{"compound": "Ga2MgS2Te2", "space_group": "C2", "method": "hybrid DFT (HSE06)", "average electron effective mass [m₀]": 0.25}
{"compound": "Ti2ZrO6", "space_group": "Cm", "system": "P = 7.5 GPa", "method": "DFT (r2SCAN)", "a [Å]": 9.711, "length of lattice vector b [Å]": 3.609, "lattice constant c [Å]": 6.544, "mass per unit volume [g/cm³]": 4.697, "nearest-neighbor distance averaged over all atoms [Å]": 1.869, "shortest Zr–X distance (X in the first shell) [Å]": 2.037, "expt.": "Ti2ZrO6 (srilankite, Pbcn) at ambient pressure: density = 4.77 g/cm³"}
{"compound": "ilmenite-type NbLiO3", "space_group": "R-3", "system": "ε_biax = -2% in the (11-20) plane", "method": "CHGNet 0.3.0 (machine-learned potential)", "remark": "without LO-TO splitting", "highest-frequency Γ mode without LO–TO splitting [1/cm]": 705, "expt.": "unstrained NbLiO3 (R-3): highest zone-centre phonon = 738 cm⁻¹ (powder, Raman scattering)"}
{"compound": "SnMnSrSb", "space_group": "Cmcm", "method": "hybrid DFT (HSE06)", "magnetic moment [Bohr magnetons per atom]": 1.12}
{"compound": "TiMo", "space_group": "Pm-3m", "method": "hybrid DFT (HSE06)", "calculated energy band gap [eV]": 0.00}
{"compound": "Na3SeO4H", "space_group": "P-43m", "method": "SG4", "bulk modulus [GPa]": 36}
{"compound": "LaCu2Ga3", "space_group": "P6/mmm", "system": "+0.8% biaxial strain in the (10-10) plane", "method": "DFT-PBEsol", "average DOS within approximately ±0.2 eV of the Fermi level [states/eV per atom]": 0.306, "E_strained − E_unstrained [meV atom⁻¹]": 1.160, "mean in-plane stress (negative in compression) [GPa]": 1.399}
{"compound": "AuCuLa10", "space_group": "I4/mmm", "method": "r²SCAN+rVV10+SOC", "E_form [eV per atom]": -0.15}
{"compound": "VNa3S2Se2", "space_group": "Cmm2", "method": "hybrid DFT (HSE06)", "average electron effective mass [m₀]": 2.81}
{"compound": "Rh2SrAs2", "space_group": "P3_221", "system": "lattice parameters set to SrRh2P2 values", "method": "DFT-PBEsol", "remark": "without LO-TO splitting", "highest-frequency Γ mode without LO–TO splitting [1/cm]": 397}
{"compound": "In2YCsBr6", "space_group": "R3", "method": "DFT (r2SCAN)", "static k value": 12.6}
{"compound": "MnFeO2", "space_group": "P4/mmm", "method": "vdW-DF-cx", "average DOS within approximately ±0.2 eV of the Fermi level [states/eV per atom]": 0.643, "mean Fermi velocity ⟨vF⟩ [10⁵ m/s]": 3.711, "spin polarization around the Fermi energy [%]": -32.31, "largest local magnetic moment (spin contribution) [μ_B]": 3.268}
{"compound": "VNbSc2O7", "space_group": "Cm", "method": "DFT (r2SCAN)", "E_form [eV per atom]": -3.25}
{"compound": "PdBaGe3", "space_group": "I4mm", "system": "uniaxial strain ∥ [110]: -2%", "method": "HISS", "average DOS within approximately ±0.2 eV of the Fermi level [states/eV per atom]": 0.304, "E_strained − E_unstrained [meV atom⁻¹]": 3.123, "tension-positive uniaxial stress [GPa]": -2.235}
{"compound": "Al2Ti6C", "space_group": "P4/mmm", "system": "lattice parameters set to Ti6Ga2C values", "method": "hybrid DFT (HSE06)", "average DOS within approximately ±0.2 eV of the Fermi level [states/eV per atom]": 0.609}
{"compound": "Ta2W2Cu", "space_group": "I4/mmm", "method": "hybrid DFT (HSE06)", "average DOS within approximately ±0.2 eV of the Fermi level [states/eV per atom]": 0.502}
{"compound": "delta-TiN", "system": "ε_biax = -2% in the (111) plane", "method": "SCAN+rVV10", "atomic volume [Å³ per atom]": 9.2, "expt.": "unstrained TiN (Fm-3m): volume = 9.51 Å³/atom (diffraction)"}
{"compound": "SrCa2Se3", "space_group": "P-3m1", "method": "PBEsol+SOC", "average electron effective mass [m₀]": 0.39}
{"compound": "TiSi2C3", "space_group": "P3m1", "method": "DFT (r2SCAN)", "C33 [GPa]": 443.6, "C44 [GPa]": 44.45, "Poisson's ratio (Voigt–Reuss–Hill average)": 0.296, "longitudinal wave speed cL in a polycrystal [km s⁻¹]": 9.765, "polycrystalline shear wave velocity [km s⁻¹]": 5.252, "Debye characteristic temperature from elastic data [K]": 779.2}
{"compound": "fcc Al", "system": "uniaxial strain ∥ [111]: -3.6%", "method": "DFT-PBEsol", "remark": "doubtful: the cell may not be fully relaxed", "ρph(300 K) in the ab plane [micro-ohm cm]": 2.123, "ρph(300 K) along c [micro-ohm cm]": 2.349, "electron-phonon coupling constant λ": 0.384, "electron mean free path at 300 K [nm]": 24.72, "expt.": "unstrained Al (Fm-3m): resistivity = 2.7 μΩ cm, resistivity = 2.65 μΩ cm (bulk metal), electron–phonon coupling constant = 0.38 (by McMillan's formula)"}
{"compound": "ZnRb2GeTe4", "space_group": "I-42m", "method": "DFT-PBEsol", "remark": "without LO-TO splitting", "highest-frequency Γ mode without LO–TO splitting [1/cm]": 228}
{"compound": "Nb2TiSi2", "space_group": "P4/mbm", "method": "DFT-PBEsol", "C33 [GPa]": 323.1, "C44 [GPa]": 150.2, "Poisson's ratio (Voigt–Reuss–Hill average)": 0.222, "longitudinal wave speed cL in a polycrystal [km s⁻¹]": 7.657, "polycrystalline shear wave velocity [km s⁻¹]": 4.578, "Debye characteristic temperature from elastic data [K]": 607.9}
{"compound": "ordered ZnSe0.5Te0.5", "space_group": "I-42d", "method": "PET-OMAD-S (machine-learned potential)", "lowest zone-centre optic mode frequency (negative when imaginary) [1/cm]": 56.67, "mean κ_lat (T = 300 K) [W/(m K)]": 10.17, "phonon thermal conductivity κph in the plane normal to c at 300 K [W/(m K)]": 10.35, "lattice contribution to the c-axis thermal conductivity at 300 K [W/(m K)]": 9.803, "mean phonon thermal conductivity κph at 300 K, excluding phonon-isotope scattering [W/(m K)]": 10.51}
{"compound": "Al2In", "space_group": "R-3m", "method": "DFT-PBEsol", "atomic volume [Å³ per atom]": 22.6}